Computed values

Formula; Symmetry; System; Method; Remark; Result; experiment
ZnMgS2; No. 115; -; r2SCAN meta-GGA; -; "mass density 3.03 g cm⁻³; E_hull (compound itself excluded from the hull) 31 meV per atom; cohesive energy Ec 3.57 eV atom⁻¹"; -
Mn2AcO6; No. 162; -; r2SCAN meta-GGA; -; heat of formation -2.43 eV atom⁻¹; -
Ga2Yb; No. 194; -; r2SCAN meta-GGA; -; cell volume per atom 20.1 A^3/atom; volume 20.60 Å³/atom (293 K, diffraction)
antifluorite potassium telluride; -; -; r2SCAN+rVV10; -; "lowest zone-center optical phonon frequency 112 cm^-1; highest optical phonon frequency for q → 0 including the nonanalytic term 144 cm^-1; inverse effective dielectric constant (1/ε∞ − 1/ε_0) 0.1237"; -
Zn2Pd6Y3; No. 229; -; r2SCAN meta-GGA; -; "mass density 8.23 g cm⁻³; E_hull (compound itself excluded from the hull) 49 meV per atom; cohesive energy Ec 4.43 eV atom⁻¹; DOS at the Fermi level 0.41 per eV per atom"; -
GaIn3P4; No. 121; -; HSE06 hybrid DFT; -; theoretical Eg 1.61 eV; In0.75Ga0.25P (P63mc): band gap 1.6 eV (nanostructure, 10 K, photoluminescence assigned to band-to-band emission)
LaYPd4; Cmcm; -; r2SCAN meta-GGA; -; "mass density 8.91 g cm⁻³; E_hull (compound itself excluded from the hull) 33 meV per atom; cohesive energy Ec 4.93 eV atom⁻¹; DOS at the Fermi level 0.28 per eV per atom"; -
15R-zinc sulphide; -; temperature: 300; Boltzmann equation in PBEsol; -; "directionally averaged lattice thermal conductivity κl at 300 K from the phonon BTE with PBEsol force constants 35.80 W m⁻¹ K⁻¹; lattice thermal conductivity along the least conductive direction at 300 K (BTE, PBEsol) 35.47 W m⁻¹ K⁻¹; lattice thermal conductivity anisotropy κ_max/κ_min at 300 K (PBEsol, BTE) 1.03; average phonon linewidth-to-frequency ratio at 300 K from the Boltzmann transport equation with PBEsol 1.60 %; ratio of off-diagonal to total phonon thermal conductivity at 300 K in a PBEsol BTE calculation 1.00 %"; ZnS (zincblende, F-43m): thermal conductivity 26.4 W/(m K) (273 K, natural mineral)
2H-WSe2; P63/mmc; -; HSE06 hybrid DFT; -; "theoretical lowest direct bandgap 1.94 eV; theoretical band gap with SOC 1.41 eV"; smallest direct gap 1.71 eV (2H, 77 K, A exciton transition energy, exciton binding not added), band gap 1.2 eV (indirect)
USr2NaF8; No. 139; -; r2SCAN+U; -; heat of formation -3.95 eV atom⁻¹; -
Ni7Fe5; No. 123; j: 0.2, double counting: fixed, bands: r2scan, kelvin: 600; r2SCAN+DMFT at 600 K with J = 0.2 eV and a fixed double counting, paramagnetic, with an assumed rate for phonons; with mostly assumed scattering; ρ (paramagnetic, DMFT, T = 600 K) 32 μΩ cm; -
Bi2GeO5; Cmc21; -; HSE06, with r2SCAN's spin-orbit correction; -; theoretical photodiode band gap 3.50 eV; -